DFT results

half-Heusler lithium magnesium nitride by LDA => atomic volume 9.8 A^3/atom
B₃N₂As (I4̄m2, tetragonal), ε_biax = +1.6% in the (001) plane by GW (G0W0 from PBE) => calculated E_g (direct) 2.014 eV
Ge2STe (R3m) by rev-vdW-DF2 => C13 23.74 GPa, C33 40.38 GPa, C44 31.37 GPa, isotropic Poisson ratio (VRH) 0.240, longitudinal wave velocity of the polycrystalline aggregate 3.690 km s⁻¹, polycrystalline shear wave velocity 2.159 km s⁻¹
TiW₄ (R3̄m, rhombohedral) by EAM (force field) => C44 117.4 GPa, isotropic Poisson ratio (VRH) 0.275, longitudinal wave velocity of the polycrystalline aggregate 5.050 km s⁻¹, polycrystalline shear wave velocity 2.812 km s⁻¹, Debye temperature derived from elastic moduli 368.1 K
NiTe (nickel monotelluride) (P6₃/mmc, hexagonal), fixed PdTe cell by WC+SOC (remark: doubtful) => DOS within ~0.2 eV of E_F 0.694 states/eV per atom
half-Heusler NiScSb (F4̄3m, cubic), ε_biax = +1% in the (111) plane by LDA (remark: doubtful: the gap is so narrow that the bands may be inverted) => electron band mass 0.81 m₀
CaO (burnt lime) by PBEsol => C44 76.74 GPa, isotropic Poisson ratio (VRH) 0.219, longitudinal wave velocity of the polycrystalline aggregate 8.071 km s⁻¹, polycrystalline shear wave velocity 4.842 km s⁻¹, Debye temperature derived from elastic moduli 667.9 K; vs lab value: C44 81 GPa (single crystal, single-crystal ultrasonics), Poisson's ratio 0.23, longitudinal speed of sound 8.12 km/s (rock salt, polycrystal), transverse speed of sound 4.92 km/s (298 K), Debye temperature 654 K (lime, polycrystal, 298 K, from elastic constants, 98% dense)
ordered Ta₀.₅Nb₀.₅P (P4/mmm, tetragonal) by PBEsol (remark: doubtful) => mean carrier speed at the Fermi energy 6.472 10⁵ m/s
SrSi (Cmcm), on the lattice of CaSi by RPBE => DOS within ~0.2 eV of E_F 0.345 states/eV per atom, mean carrier speed at the Fermi energy 3.820 10⁵ m/s
YAlN2 (P3m1), +1.5% biaxial strain in the (0001) plane by PBEsol => lattice parameter along the a axis 3.514 Å, c-axis length 5.338 Å, ρ 4.186 g cm⁻³, average nearest-neighbor distance ⟨d_NN⟩ 1.984 Å, smallest first-neighbour distance of aluminum 1.856 Å, largest Al–ligand distance in the first coordination shell 2.078 Å
InBP₂ (R3̄m, rhombohedral) by PBEsol => formation enthalpy 0.34 eV per atom
ScNi2Ga (Fm-3m) by PET-OMAD-S (machine-learned potential) (remark: without LO-TO splitting) => highest optical phonon frequency at Γ 274 cm⁻¹
LiZnP (lithium zinc phosphide) (F4̄3m, cubic) by GW (G0W0 from PBE) => calculated energy band gap 1.79 eV; vs lab value: band gap 2.04 eV (half-Heusler)
TiCl₂ (titanium(II) chloride) (Fm3̄m, cubic) by WC => largest local spin magnetic moment μ_spin 1.481 μ_B
ordered Mg₀.₅Zn₀.₅O (P3m1, trigonal) by PBEsol => calculated E_g (direct) 1.727 eV; vs lab value: Mg0.5Zn0.5O (alloy, P63mc): band gap 4.5 eV (film)
Ge3Si (P-4m2), +1.5% biaxial strain in the (001) plane by vdW-DF-cx => atomic volume 23.0 A^3/atom
zinc-blende GaSb (F-43m), +2.25% uniaxial strain along [111], other dimensions held by PET-MAD-S 1.6 (machine-learned potential) => E_strain 4.339 meV/atom, stress along the uniaxial loading direction (positive for tension) 2.110 GPa
ordered Rb₀.₅K₀.₅F (P4/mmm, tetragonal) by PET-OMAD-S (machine-learned potential) => Voigt–Reuss–Hill shear modulus 15.91 GPa, Hill-averaged Young's modulus 40.33 GPa, largest normal-mode wavenumber at the simulation cell's Brillouin-zone center 205.2 cm⁻¹, KF–RbF mixing energy (Fm3̄m endmembers as reference) 12.63 meV/atom, isotropic Poisson ratio (VRH) 0.267, longitudinal wave velocity of the polycrystalline aggregate 3.907 km s⁻¹
MgGeN₂ (magnesium germanium nitride) (P3m1, trigonal), ε_biax = -1.5% in the (0001) plane by HSE06 => calculated energy band gap 1.60 eV; vs lab value: MgGeN2 (Pna21): band gap 4.28 eV (film, optical transmittance)
CsI (caesium iodide) (Fm3̄m, cubic) by PBEsol => Voigt–Reuss–Hill shear modulus 4.48 GPa, Hill-averaged Young's modulus 11.71 GPa, C11 25.05 GPa, C12 2.60 GPa, C44 2.15 GPa, largest normal-mode wavenumber at the simulation cell's Brillouin-zone center 64.70 cm⁻¹; vs lab value: CsI (cubic, Pm-3m): shear modulus 7.1 GPa (293 K, polycrystal average from single-crystal data), Young's modulus 18 GPa (polycrystal, 293 K)
Ta3HfC4 (P4/mmm) by PET-OMAD-S (machine-learned potential) => C44 116.2 GPa, isotropic Poisson ratio (VRH) 0.263, longitudinal wave velocity of the polycrystalline aggregate 5.946 km s⁻¹, polycrystalline shear wave velocity 3.370 km s⁻¹, Debye temperature derived from elastic moduli 498.4 K
VC₂ (P6/mmm, hexagonal), fixed VB₂ cell by PBEsol => net magnetic moment μ 0.00 μB/atom
AlSc₂N₃ (Immm, orthorhombic) by PBE => calculated E_g (direct) 1.607 eV
CdBeSSe (P3m1, trigonal), ε_biax = -2.25% in the (0001) plane by PBEsol => electron band mass 0.13 m₀